Calculated properties

| crystal | space group | case | expt. | method | remark | top zone-centre optical mode [cm-1] |
|---|---|---|---|---|---|---|
| PrLaAl2Si2 | Imm2 | - | - | PET-OMat-S (machine-learned potential) | without LO-TO splitting | 417 |
| Al2PSb | R3m | +1% biaxial strain in the (0001) plane | - | PBEsol | without LO-TO splitting | 411 |
| rutile SnO2 | - | (001)-plane biaxial strain: +3%, cell clamped out of plane | unstrained SnO2 (rutile, P42/mnm): highest zone-centre phonon = 779.5 cm⁻¹ (powder, 80 K, Raman spectroscopy) | rigid-ion Morse (force field) | without LO-TO splitting | 775 |
| griceite (LiF) | - | (001) biaxial strain, ε = -0.5% | unstrained LiF (Fm-3m): highest zone-centre phonon = 305.2 cm⁻¹ | RPBE+D3 | without LO-TO splitting | 264 |
| tetragonal perovskite BaTiO3 | - | (001) biaxial strain, ε = +1% | unstrained BaTiO3 (P4mm): highest zone-centre phonon = 515 cm⁻¹ (single crystal, Raman) | PBEsol | without LO-TO splitting | 501 |
| RuPdSi2 | P21 | - | - | SevenNet-l3i5 (machine-learned potential) | without LO-TO splitting | 339 |
| AuAgZn2 | Fm-3m | - | - | PBE+D3 | without LO-TO splitting | 135 |
| Ag2AlGaSe4 | I-4 | - | - | r2SCAN | without LO-TO splitting | 349 |